| Compound | Space group | Case | measured | Theory | Remark | Result |
|---|---|---|---|---|---|---|
| LaScS2 | R-3m | - | - | PBEsol | - | ρ(300 K) 16.7 μΩ-cm |
| ordered Mg0.5Zn0.5O | Pmmn | (100)-plane biaxial strain: +2% | - | rigid-ion Morse (force field) | - | volume per atom 9.5 Å³/atom |
| KGaSiSeS3 | P1 | - | - | r2SCAN | - | me* 0.57 m₀ |
| pseudowollastonite-type SrSiO3 | - | (100)-plane biaxial strain: -1.6% | unstrained SrSiO3 (C2/c): volume 14.92 Å³/atom (293 K, diffraction) | PET-OMAD-S (machine-learned potential) | - | volume per atom 14.5 Å³/atom |
| Ba3OTe2 | P-3m1 | - | - | MACE-MPA-0 (machine-learned potential) | doubtful: the cell is unstable against strain in DFT | single-crystal elastic constant C11 38.71 GPa; single-crystal elastic constant C12 39.78 GPa; single-crystal elastic constant C13 22.88 GPa; single-crystal elastic constant C33 51.49 GPa; single-crystal elastic constant C44 24.67 GPa |
| GeTe | Cmc21 | fixed SiTe cell | unstrained GeTe (rhombohedral, R3m): highest zone-centre phonon 123 cm⁻¹ (A1 mode, Raman) | rVV10 | without LO-TO splitting | highest-frequency Γ mode without LO–TO splitting 267 1/cm |
| LiFeCl6 | P-1 | - | - | PBEsol | - | E_form -0.81 eV atom⁻¹ |
| ScCu3 | P63/mmc | - | - | r²SCAN+rVV10 | - | volume per atom 14.0 Å³/atom |
| ZrNbW2N4 | Pmm2 | - | - | PBEsol | - | bulk modulus B 349 GPa |
| SnBi2S2Te2 | R3m | - | - | r²SCAN-L | doubtful: it includes the strain energy of another functional's geometry | E_form -0.35 eV atom⁻¹ |
| PtTeO4 | I-4 | - | - | PBEsol | without LO-TO splitting | highest-frequency Γ mode without LO–TO splitting 559 1/cm |
| Au3VTe4 | P-43m | - | - | PET-OMAD-S+D3(BJ) (machine-learned potential) | - | arithmetic mean of the Voigt and Reuss shear moduli 11.06 GPa; E_Hill 28.88 GPa; single-crystal elastic constant C11 40.62 GPa; single-crystal elastic constant C12 16.88 GPa; single-crystal elastic constant C44 10.55 GPa; polycrystalline Poisson's ratio ν (Hill average) 0.306 |
| Zr6In2N | Fm-3m | - | - | r²SCAN-L | - | volume per atom 20.3 Å³/atom |
| CGe2Si5 | I-42m | - | - | vdW-DF-C09 | - | wavenumber of the lowest-lying optical phonon at the Brillouin zone centre (negative if imaginary) 133.1 1/cm |
| Zn2OS | I-42d | - | - | HSE06 | - | E_form -1.19 eV atom⁻¹ |
| ordered Al0.5Ga0.5N | R3m | (0001)-plane biaxial strain: -1.6% | - | HSE06 | - | computed electronic band gap 4.01 eV |